DFT results

CsRbSe (space group P4/nmm) by DFT (PBEsol) => net magnetization 0.00 μB/atom
Rb2SiAs2 (space group Ibam) by HSE06 hybrid DFT => computed band-gap energy 1.70 eV
MgO2 (space group Pa-3) by PBE0 => computed smallest valence-to-conduction band separation at the same k-point 7.47 eV, calculated density 3.31 g/cc, decomposition energy ΔE_d (compound minus competing phases) 142 meV atom⁻¹; vs expt.: density 3.3 g/cm³; MgO2 (Pa-3): optical gap 4.41 eV (nanostructure, UV-Vis absorption)
tetragonal CaSiN2 (space group P41212) by r2SCAN meta-GGA => volume per atom 12.4 Å³ per atom; vs expt.: CaSiN2 (Pbca): volume 12.11 Å³/atom (150 K, diffraction)
monoclinic Na2MnP2O7 (space group C2/c) by r2SCAN+U => volume per atom 13.2 Å³ per atom
tavorite-type Fe(SO4)(OH) (space group C2/c) by r2SCAN+U+rVV10 => calculated density 3.26 g/cc, decomposition energy ΔE_d (compound minus competing phases) -17 meV atom⁻¹
orthorhombic SmRhGe (space group Pnma) by DFT (PBE) => formation energy from the elements -0.92 eV atom⁻¹
beta-Li3PO4 by HSE06 hybrid DFT => computed band-gap energy 7.99 eV; vs expt.: Li3PO4 (Pnma): optical gap 8.16 eV (single crystal, 293 K, optical absorption edge at K = 100 cm-1)
hexagonal Ni2TiSn (space group P63/mmc) by r2SCAN meta-GGA => volume per atom 14.5 Å³ per atom; vs expt.: Ni2TiSn (Fm-3m): volume 14.11 Å³/atom (diffraction)
hexagonal SrIr3Ga2 (space group P6/mmm) by r2SCAN meta-GGA => calculated density 12.55 g/cc, decomposition energy ΔE_d (compound minus competing phases) 12 meV atom⁻¹, atomisation energy per atom 5.36 eV atom⁻¹, DOS at the Fermi level 0.55 per eV per atom
cubic YRh2Pb (space group Fm-3m) by r2SCAN meta-GGA => calculated density 11.10 g/cc, decomposition energy ΔE_d (compound minus competing phases) 9 meV atom⁻¹, atomisation energy per atom 5.06 eV atom⁻¹, DOS at the Fermi level 0.46 per eV per atom
orthorhombic BaMnFeAs2 (space group Cccm) by r2SCAN meta-GGA => maximum on-site magnetic moment 3.89 μB, J_s 0.10 T, abs((N_↑ − N_↓)/(N_↑ + N_↓)) at E_F 89 %, energy of the lowest non-ferromagnetic order relative to the ferromagnetic state -301 meV per magnetic atom
monoclinic Na2Co2SnSe5 (space group C2) by HSE06 hybrid DFT => HSE06-calculated average altermagnetic (AM) splitting of opposite-spin bands 0.076 eV
monoclinic NaBiO2 (space group C2/c) by r2SCANh => formation energy from the elements -1.45 eV atom⁻¹
cubic Li3TlSnSe4 (space group P-43m) by r2SCAN meta-GGA => net magnetization 0.00 μB/atom
cubic PbTiO3 (space group Fd-3m) by DFT (PBE) => shear modulus 53 GPa, elastic modulus 141 GPa; vs expt.: PbTiO3 (P4mm): Young's modulus 81 GPa (298 K)
tetragonal Ca2EuCoO5 (space group P4mm) by r2SCAN meta-GGA => formation energy from the elements -2.63 eV atom⁻¹
hexagonal TaCrP (space group P-62m) by r2SCAN meta-GGA => shear modulus 125.9 GPa, elastic modulus 316 GPa
β-K2AgF4 by r2SCAN+rVV10 (remark: the magnetic order is undecided) => maximum on-site magnetic moment 0.56 μB, J_s 0.10 T, energy of the lowest non-ferromagnetic order relative to the ferromagnetic state 0.0 meV per magnetic atom
tetragonal Li2ZnSiS4 (space group I-4) by r2SCAN meta-GGA => volume per atom 19.4 Å³ per atom
rhombohedral KPt2S3 (space group R-3m) by HSEsol => formation energy from the elements -0.84 eV atom⁻¹
trigonal LiMg2NCl2 (space group P-3m1) by r2SCAN meta-GGA => shear modulus 42.3 GPa, elastic modulus 106 GPa
monoclinic Ti4VO5 (space group C2/m) by r2SCAN meta-GGA => maximum on-site magnetic moment 1.31 μB, abs((N_↑ − N_↓)/(N_↑ + N_↓)) at E_F 0.0 %
hexagonal Na4Cu4Se3S (space group P63/mmc) by r2SCAN meta-GGA => computed band-gap energy 0.55 eV
hexagonal Pt2In3 (space group P63/mmc) by r2SCAN meta-GGA => net magnetization 0.00 μB/atom
tetragonal CsV2OS2 (space group P4/mmm) by r2SCAN+rVV10 => calculated density 4.48 g/cc, decomposition energy ΔE_d (compound minus competing phases) -85 meV atom⁻¹, atomisation energy per atom 5.09 eV atom⁻¹, DOS at the Fermi level 0.23 per eV per atom
rhombohedral Th4VS5 (space group R-3m) by r2SCAN meta-GGA => calculated density 8.66 g/cc, decomposition energy ΔE_d (compound minus competing phases) 108 meV atom⁻¹, atomisation energy per atom 6.14 eV atom⁻¹, DOS at the Fermi level 0.46 per eV per atom
hexagonal MoAl5 (space group P6322) by DFT (PBE) => volume per atom 15.5 Å³ per atom; vs expt.: volume 15.43 Å³/atom (diffraction)
BaAl2TeSe3 (space group Aem2) by HSEsol => net magnetization 0.00 μB/atom
NaLiF2 (space group Fd-3m) by r2SCAN meta-GGA => volume per atom 10.0 Å³ per atom
hexagonal Na3SeS2 (space group P-62m) by HSE06 hybrid DFT => computed band-gap energy 1.16 eV
tetragonal CsHgCoF6 (space group I-4m2) by r2SCAN+U => net magnetization 0.00 μB/atom